Q: What does vdW-DF3-opt2 give for aluminate sodalite Ca4Al6WO16 (space group I-43m, no. 217)?
A: The ΔHf is -3.11 eV atom⁻¹.

Experimentally, Rh2CuSn (Fm-3m) has a = 6.146 Å (diffraction).
Q: What does rev-vdW-DF2 give for Heusler Rh2CuSn (space group Fm-3m, no. 225)?
A: The a is 6.178 angstrom.